DFT results

* cuprite (Cu$_{2}$O), at p = 16 GPa: DFT-LDA electron effective mass 0.89 mₑ [experiment: Cu2O (cuprite, Pn-3m) at ambient pressure: electron mass 0.99 m_e]
* tetragonal Cd$_{3}$S$_{2}$Se [I-4m2]: PBEsol+D3(BJ) computed min. direct gap 0.755 eV
* face-centered cubic Al: DFT (PBEsol) bulk elastic modulus 82 GPa [experiment: bulk modulus 72.2 GPa (fcc, 298 K)]
* tetragonal Mo$_{3}$NbN$_{4}$ [P4/mmm], with the lattice vectors of Ti$_{3}$NbN$_{4}$: DFT (PBEsol) electronic DOS in a window of about ±0.2 eV centered on the Fermi energy 0.607 states/eV per atom